Simulation summary

1. B1 TaC: optB88-vdW N(E) within ~0.2 eV of EF 0.318 states/eV per atom, average Fermi velocity 9.495 10⁵ m/s
2. Se [P3_121, trigonal]: AM05 theoretical maximum gap around the Fermi energy 0.270 eV, theoretical occupied-unoccupied gap 0.270 eV; vs experiment: band gap = 1.8 eV (hexagonal selenium, quoted experimental value)
3. fcc Cu(311), 4.3 Å thick film: r²SCAN N(E) within ~0.2 eV of EF 0.333 states/eV per atom
4. TiSiC2 [P63mc], As substituting for C (next to 1 Si and 3 Ti), 1 in 16: GGA-PBEsol (remark: doubtful: it includes the strain energy of another functional's geometry) ΔE_sub 2.32 eV
5. Li3Ga2 [R-3m, rhombohedral]: revPBE cell volume per atom 16.0 Å³/atom; vs experiment: volume = 15.30 Å³/atom (diffraction)
6. YGaO3 [R32], neutral Ga-on-Y antisite, 40-atom cell, from the pure elements: GGA-PBEsol defect formation enthalpy ΔHf 3.80 eV
7. In2Ga3AlAs6 [P3m1, trigonal], germanium dopant on an aluminum site, 1 out of 4: r²SCAN (remark: doubtful: the moment doesn't fit the electron count, so bands are partly filled on this k-mesh) net magnetic moment of the simulation cell (spin only) 0.556 μ_B, largest single-site spin moment (m_max) 0.081 μ_B
8. CaBr2, neutral Br vacancy in a sheet, 36-atom cell: r²SCAN thickness d from the bottommost to the topmost atom 3.217 angstrom, average outward movement of the atoms coordinating the defect site -0.024 angstrom, largest displacement of a host atom 0.109 angstrom